According to r²SCAN+rVV10, Sr2(CN2)Cl2 (C2/m) has an enthalpy of formation of -1.9 eV per atom.
At the r²SCAN level, Cu3Mn3S8 (R-3m) shows an enthalpy of formation of -0.6 eV per atom.
At the r²SCAN level, Ta3AlC (Pm-3m) shows an enthalpy of formation of -0.1 eV per atom.
At the r²SCAN level, Y3Os (Pnma) shows an enthalpy of formation of -0.2 eV per atom.
At the r²SCAN+rVV10 level, SnKS3 (P-1) shows an enthalpy of formation of -0.8 eV per atom.
According to r²SCAN, Ir3Li (Imm2) has an enthalpy of formation of -0.2 eV per atom.
At the r²SCAN level, KO3 (I4/mcm) shows an enthalpy of formation of -0.7 eV per atom. When it is measured, the formation enthalpy is -260 kJ/mol (at 298.16 K).
According to r²SCAN, Na3BN2 (P21/c) has an enthalpy of formation of -0.6 eV per atom.
At the r²SCAN level, Zr2HfC3 (P-3m1) shows an enthalpy of formation of -1.0 eV per atom.
At the r²SCAN level, hexagonal ZnTe (P63mc) shows an enthalpy of formation of -0.6 eV per atom. Experiment gives ZnTe (zincblende (B3), F-43m) a formation enthalpy of -120 kJ/mol (298 K).
According to r²SCAN, Mn3N (P6322) has an enthalpy of formation of -0.3 eV per atom. Measurements on Mn3N (phase not stated) find a formation enthalpy of -31.2 kcal/mol (298 K).
At the r²SCAN level, Co2Sc3 (C2/m) shows an enthalpy of formation of -0.1 eV per atom.
At the r²SCAN level, ThCeN2 (R-3m) (no spin) shows an enthalpy of formation of -1.7 eV per atom.
According to r²SCAN, behoite (BeO2H2) has an enthalpy of formation of -1.8 eV per atom. When it is measured, the formation enthalpy is -904 kJ/mol (298 K).
According to r²SCAN, In5Ni3Tm2 (Cmc21) has an enthalpy of formation of -0.4 eV per atom.
At the r²SCAN+U+rVV10 level, triclinic V2NiO6 shows an enthalpy of formation of -2.1 eV per atom.
At the r²SCAN level, NiCoTi2 (P4/mmm) shows an enthalpy of formation of -0.4 eV per atom.
At the r²SCAN+U level, FeCu6O8 (Fm-3m) shows an enthalpy of formation of -0.9 eV per atom.
At the r²SCAN+rVV10 level, diamond cubic Si shows an enthalpy of formation of 0.0 eV per atom.
At the r²SCAN+rVV10 level, Zn4RhGd (P-6m2) shows an enthalpy of formation of -0.5 eV per atom.
At the r²SCAN level, Sc3GeS2 (Immm) shows an enthalpy of formation of -1.8 eV per atom.
At the r²SCAN level, GaMg2SbO6 (R3) shows an enthalpy of formation of -2.3 eV per atom.
According to r²SCAN, TaCu3Te4 (P-43m) has an enthalpy of formation of -0.3 eV per atom.
At the r²SCAN level, Ti5CuS10 (P-1) shows an enthalpy of formation of -1.4 eV per atom.